Calculations on LiTiV$_{2}$O$_{6}$ (Cm) with DFT (PBEsol) yield a net magnetic moment of 0.3 μB per atom.
With SevenNet-l3i5 (machine-learned potential), we obtain for Sn2LaNbO6 (Fm-3m) a volume of 16 Å³ per atom.
With GLLB-SC, we obtain for WMo3S8 (Imm2) a theoretical band gap of 1.2 eV.
With Buckingham (force field), we obtain for titania (P6$_{2}$22) (-2% biaxial strain in the (10-10) plane) an energy relative to the unstrained cell of 3.095 meV/atom and a mean in-plane stress, positive in tension of -1.137 GPa.
Calculations on Hg$_{4}$Sb (R$\bar{3}$m) (at 1.5 GPa) with DFT (PBE) yield a density of states within about 0.2 eV of the Fermi level of 0.371 states/eV per atom.
Calculations on YScAl$_{2}$N$_{4}$ (P2/m) (-1% biaxial strain in the (001) plane) with SevenNet-0 (machine-learned potential) (remark: without LO-TO splitting) yield a highest zone-center phonon frequency of 735 cm⁻¹.
With DFT (PBEsol), we obtain for ordered Sc$_{0.8}$Ga$_{0.2}$N (C2/m) (remark: doubtful) a static dielectric constant of 55.
Calculations on NbSiC$_{2}$ (Pm) (+3.6% biaxial strain in the (001) plane) with r2SCAN meta-GGA yield an energy relative to the unstrained cell of 29.89 meV/atom and a mean in-plane stress, positive in tension of 11.40 GPa.
Calculations on Ba$_{2}$PbTiO$_{6}$ (Pmm2) (-3.6% uniaxial strain along [100]) with PBE0 yield a theoretical smallest direct gap of 2.760 eV.
With DFT (PBE), we obtain for CsTlCl3 (Fm-3m) (-2% uniaxial strain along [111]) a volume of 36 Å³ per atom.
Calculations on zinc(II) oxide with MACE-MPA-0+D3(BJ) (machine-learned potential) yield a shear modulus (Hill average) of 38.97 GPa, a Young's modulus (Hill average) of 107.0 GPa, an energy relative to the zinc blende structure of -3.97 meV/atom, a Poisson's ratio (Hill average) of 0.373, a longitudinal speed of sound in a polycrystal of 5.890 km/s and a transverse speed of sound in a polycrystal of 2.648 km/s. In the lab, ZnO (P63mc) shows a shear modulus of 45 GPa (hexagonal, 293 K, polycrystal average from single-crystal data), a Young's modulus of 122 GPa (hexagonal, 293 K, polycrystal average from single-crystal data), a Poisson's ratio of 0.345 (isotropic average of measured elastic constants), a longitudinal speed of sound of 6350 m/s, or 6.35 km/s and a transverse speed of sound of 2.857 km/s (wurtzite, single crystal, 298 K, Hill average from single-crystal constants, ultrasonic pulse).
Calculations on Ba$_{2}$TiSnO$_{6}$ (P4/mmm) (+2% biaxial strain in the (110) plane) with r2SCAN meta-GGA yield a mean electron effective mass of 0.39 electron masses.
With DFT (PBEsol), we obtain for CaCd$_{2}$ZnO$_{4}$ (Cm) (remark: doubtful: it includes the strain energy of another functional's geometry) an energy relative to the Pm order with 46% unlike pairs of -9.246 meV/atom.
With PET-OMAD-S (machine-learned potential), we obtain for GaAl$_{2}$N$_{3}$ (P$\bar{3}$m1) (+2.4% biaxial strain in the (10-10) plane) an energy relative to the unstrained cell of 17.39 meV/atom and a mean in-plane stress, positive in tension of 12.64 GPa.
Calculations on Li3ZnSn (R3m) (+2.4% uniaxial strain along [0001]) with PET-MAD-S 1.6 (machine-learned potential) yield an energy relative to the unstrained cell of 2.494 meV/atom and a uniaxial stress, positive in tension of 1.912 GPa.
Calculations on ordered In$_{1.5}$Al$_{0.5}$O$_{3}$ (R3) with DFT (PBEsol) yield a static dielectric constant of 13.
Calculations on Na2Li2OSe (R3m) (at 12 GPa) with HSE06@PBE yield a theoretical smallest direct gap of 3.278 eV.
Calculations on MgZn$_{3}$S$_{2}$Se$_{2}$ (P3m1) (+3% uniaxial strain along [1-100]) with DFT (PBEsol) yield a mean transverse strain of -0.891 %.
With HSE06@PBE, we obtain for beta-beryllia a theoretical smallest direct gap of 9.100 eV. Experiment gives BeO (wurtzite, P63mc) a band gap of 10.6 eV.
Calculations on cubic boron nitride with rev-vdW-DF2 yield a Poisson's ratio (Hill average) of 0.119, a Vickers hardness (empirical estimate) of 58.28 GPa, a longitudinal speed of sound in a polycrystal of 16.02 km/s, a transverse speed of sound in a polycrystal of 10.53 km/s and an elastic Debye temperature of 1898 K. Measurements on BN (F-43m) find a Poisson's ratio of 0.121 (cubic, 298 K, isotropic aggregate average from single-crystal elastic constants), a Knoop hardness of 4500 kgf/mm² (cubic, 298 K), a longitudinal speed of sound of 16.42 km/s (zincblende, orientational average, from measured elastic moduli), a transverse speed of sound of 10780 m/s (zincblende, orientational average, from measured elastic moduli) and a Debye temperature of 1700 K (zincblende).
Calculations on HYO$_{2}$ (Pmn2$_{1}$) with WC yield a volume of 11 Å³ per atom.
With DFT (PBEsol), we obtain for W3Nb (P2/m) a theoretical band gap of 0.0 eV.
Calculations on TlAlH$_{4}$ (I4/mcm) (+4.5% biaxial strain in the (001) plane, other dimensions held) with HSE06 hybrid DFT yield a theoretical smallest direct gap of 1.005 eV.
Calculations on Si$_{3}$CO$_{8}$ (C2/m) (at 12 GPa) with TASK yield a theoretical band gap of 4.0 eV.